zinc orthostannate [Cmmm]
functional: HSE06
computed electronic band gap: 2.48 eV

TaNi5 [P2/m]
functional: HSE06
computed electronic band gap: 0.00 eV

K2AlF6, (10-10)-oriented film, approximately 10 Å thick, indexed in the ordered unit cell, with Na on the outermost K sites
functional: r²SCAN
computed electronic band gap: 0.00 eV

Sr3Pd3GaSn2 [Amm2]
functional: PBEsol
computed electronic band gap: 0.00 eV

VMoSe3Te [Imm2]
functional: HSE06+D3(BJ)
computed electronic band gap: 0.00 eV

AuCoF6 [P-1]
functional: GW (G0W0 from HSE06)
computed electronic band gap: 5.12 eV

TiTaMoIr, (110)-oriented film, thickness ≈ 9 Å
functional: HSE06
computed electronic band gap: 0.00 eV

Hf4Ru5Sn [P4/mmm], (101) face, 9.5 Å thick film
functional: r²SCAN+SOC
computed electronic band gap: 0.00 eV

scandium monosilicide [Pnma], (001) face, 7.9 Å thick film
functional: r²SCAN
computed electronic band gap: 0.00 eV
measured: bulk ScSi (Cmcm): band gap = 0 eV (metallic, no gap)

ilmenite SnTiO3, two-dimensional crystal, 1-layer slab
functional: HISS
computed electronic band gap: 3.73 eV
measured: bulk SnTiO3 (R-3): band gap = 1.82 eV (powder, diffuse reflectance)

Mg2Ru2Sn [P4/mbm]
functional: HSE06
computed electronic band gap: 0.00 eV

PdZn5 [Cmmm], (010) face, 5.8 Å thick film
functional: HSE06
computed electronic band gap: 0.00 eV

TiIr3 [P63/mmc], (0001) face, 8.8 Å thick film
functional: r²SCAN
computed electronic band gap: 0.00 eV

Ca3ZnAl3Ge2 [P-62m], (10-10) face, 6.0 Å thick film
functional: BEEF-vdW
computed electronic band gap: 0.00 eV

InAl2AsSb2 [Imm2], (010) face, 19.4 Å thick film
functional: HISS
computed electronic band gap: 1.45 eV

BaTlAs [P3m1]
functional: MGGAC
computed electronic band gap: 1.49 eV